DFT results

Task: estimate the HSE06@PBE result for rhombohedral Na$_2$MgSi$_2$O$_6$ in R-3.
Answer: calculated band gap 4.92 eV

Task: estimate the PBE0 result for Al3PAs2 in P3m1 (at 3 GPa).
Answer: calculated band gap 2.72 eV

Q: What does HSE06@PBE give for trigonal CaMg$_2$Sb$_2$ in P-3m1?
A: The calculated band gap is 1.32 eV.

Q: What does GW (G₀W₀@PBE) give for marcasite-type OsSb$_2$ (+2% uniaxial strain along [100])?
A: The calculated band gap is 0.70 eV.
As measured, unstrained OsSb2 (Pnnm) has a band gap of 0.2 eV.

Q: What does GW (G₀W₀@PBE) give for rhombohedral LaAlGa$_2$O$_6$ in R3?
A: The calculated band gap is 4.79 eV.

Q: What does PBE give for 8H-ZnS in P6$_3$mc?
A: The calculated band gap is 2.03 eV.
Experiment gives ZnS (P63mc) a band gap of 3.83 eV (8H).

Task: estimate the HSE06@PBE result for orthorhombic HfSnO$_4$ in Cmmm (+2.4% uniaxial strain along [001]).
Answer: calculated band gap 4.05 eV

Q: What does revPBE give for trigonal ordered PbGe$_{2.5}$Si$_{2.5}$ in P3m1?
A: The calculated band gap is 0.00 eV.

Q: What does HSE06@PBE give for rhombohedral ordered Rb$_{0.5}$K$_{0.5}$O$_4$Br in R3m?
A: The calculated band gap is 4.95 eV.

Task: estimate the WC result for VPt3 in Pm-3m (-0.5% biaxial strain in the (111) plane).
Answer: calculated band gap 0.00 eV

Q: What does PBE+D3(BJ) give for B4 ZnO?
A: The calculated band gap is 0.97 eV.
In experiments on ZnO (P63mc), the band gap is 3.37 eV (wurtzite).

Task: estimate the LDA result for hexagonal La$_7$Pd$_3$ in P6$_3$mc.
Answer: calculated band gap 0.00 eV
Measurements on La7Pd3 (P63mc) find a band gap of 0 eV (a metal, no gap).